When Lu2PdAg (P4/mmm, no. 123) is calculated with HSE, the volume is 22 Å^3/atom. We ran PET-MAD-S 1.6 (machine-learned potential) on TlCdRhI6 (P312, no. 149) and found that its volume is 40 Å^3/atom. We ran GGA-PBEsol on L12 TiIr3 (-1% (001) biaxial strain) and found that its volume is 14 Å^3/atom. When unstrained TiIr3 (Pm-3m) is measured, the volume is 14.21 Å³/atom (diffraction). We ran optB88-vdW on SrPdSb (Cmcm) and found that its volume is 28 Å^3/atom. We ran PET-OMat-S (machine-learned potential) on LuInV2O8 (I-4) and found that its volume is 12 Å^3/atom. When VSb4 (C2/c) is calculated with HISS (remark: doubtful: it relaxed to a cell whose proportions differ from the given one's by over 8%), the volume is 29 Å^3/atom. We ran r²SCAN on Cs2PbCl6 (P-3m1, no. 164) and found that its volume is 32 Å^3/atom. In experiments on Cs2PbCl6 (Fm-3m), the volume is 31.38 Å³/atom (diffraction). When Sr2Au3Sn (R-3m) is calculated with r2SCAN+D3(BJ)-ATM+SOC, the volume is 24 Å^3/atom. When Cd3HgS2Se2 (R3m, no. 160) is calculated with PET-MAD-S 1.6 (machine-learned potential), the volume is 27 Å^3/atom. When ordered Zr0.25Ti0.75Zn (P4mm, no. 99) is calculated with r²SCAN, the volume is 16 Å^3/atom. We ran rVV10 on BaSe2O6 (R3, no. 146) and found that its volume is 24 Å^3/atom. We ran LDA on LiO (C2/m, no. 12) (ε_[010] = -2.4%, uniaxial) and found that its volume is 9 Å^3/atom. When unstrained LiO (P63/mmc) is measured, the volume is 8.47 Å³/atom (diffraction). When InAl2P2Sb (I-4m2) is calculated with LDA, the volume is 24 Å^3/atom. When Mg3ZnO4 (Pmm2) is calculated with r²SCAN, the volume is 11 Å^3/atom. When MgAgAs-type TiPtGe (+1.5% (110) biaxial strain) is calculated with TPSS, the volume is 18 Å^3/atom. We ran r²SCAN on β-SbO2 (C2/c, no. 15) and found that its volume is 13 Å^3/atom. In the lab, it shows a volume of 12.66 Å³/atom (diffraction). We ran SevenNet-l3i5 (machine-learned potential) on LaRu2B2 (Fddd, no. 70) and found that its volume is 15 Å^3/atom. We ran MACE-MPA-0 (machine-learned potential) on ordered Cd0.75Zn0.25Se (I-42m, no. 121) and found that its volume is 28 Å^3/atom. We ran GGA-PBEsol on In5GaAsPSb4 (Cm, no. 8) (ε_[100] = +0.5%, uniaxial) and found that its volume is 31 Å^3/atom. When Sr3CaPt4Ga2 (C2) is calculated with r²SCAN, the volume is 23 Å^3/atom. When KHI2 (I4/mcm) is calculated with HSE, the volume is 36 Å^3/atom. When CaAu2Si2 (I4/mmm) is calculated with MACE-MPA-0 (machine-learned potential), the volume is 19 Å^3/atom. Measurements on it find a volume of 18.70 Å³/atom (diffraction). We ran r²SCAN on Sr2PdCu (R3m) and found that its volume is 32 Å^3/atom. When alpha-PbO2-type GeO2 is calculated with mBEEF, the volume is 9 Å^3/atom. Experimentally, GeO2 (P42/mnm) has a volume of 9.23 Å³/atom (diffraction).